Calculated properties

We ran DFT (r2SCAN) on Ta8ON11 [Pm, monoclinic] (spin-paired calculation) and found that its enthalpy of formation is -1.38 eV atom⁻¹.
We ran r²SCAN0 on Sr7CrZr8(BO3)16 [P-1, triclinic] and found that its enthalpy of formation is -3.18 eV atom⁻¹.
When ZnGaSnSb3 [Imm2, orthorhombic] is calculated with DFT (r2SCAN), the enthalpy of formation is -0.12 eV atom⁻¹.
We ran DFT (r2SCAN) on Ag2P3 [C2/m, monoclinic] and found that its enthalpy of formation is -0.03 eV atom⁻¹.
When AcPt3 [Pm-3m, cubic] is calculated with DFT (r2SCAN), the enthalpy of formation is -0.75 eV atom⁻¹.
We ran r²SCAN+rVV10 on AgSn3Te4 [P2/c, monoclinic] and found that its enthalpy of formation is -0.23 eV atom⁻¹.
When Sc2Mg2Pd [I4/mmm, tetragonal] is calculated with DFT (r2SCAN), the enthalpy of formation is -0.39 eV atom⁻¹.
We ran r²SCAN+rVV10 on Rb2Te3 [Pnma] and found that its enthalpy of formation is -0.87 eV atom⁻¹.
When YbNi5 [P6/mmm, hexagonal] is calculated with DFT (r2SCAN), the enthalpy of formation is -0.20 eV atom⁻¹. Measurements on it find a formation enthalpy of -125.4 kJ/mol.
We ran DFT (r2SCAN) on ordered Zr0.875Ti0.125V2O7 [R-3, rhombohedral] and found that its enthalpy of formation is -2.87 eV atom⁻¹.
We ran HSE06+D3 on antifluorite (NH4)2TeBr6 and found that its enthalpy of formation is -0.55 eV atom⁻¹.
When palladium [Fm-3m, cubic] (spin-paired calculation) is calculated with r²SCAN+rVV10, the enthalpy of formation is 0.01 eV atom⁻¹.
When Ti3Ta2C4 [C2/m, monoclinic] is calculated with DFT-PBEsol, the enthalpy of formation is -0.87 eV atom⁻¹.
When rock-salt HoTe [Fm-3m] is calculated with r²SCAN+rVV10, the enthalpy of formation is -1.47 eV atom⁻¹.
When magnesium selenate [Cmcm, orthorhombic] is calculated with r²SCAN+U+rVV10, the enthalpy of formation is -1.65 eV atom⁻¹. In experiments on MgSeO4 (phase not stated), the formation enthalpy is -968.51 kJ/mol, or -1.673 eV/atom (298 K).
When ferrous niobate [Pbcn, orthorhombic] is calculated with hybrid DFT (HSE06), the enthalpy of formation is -2.53 eV atom⁻¹.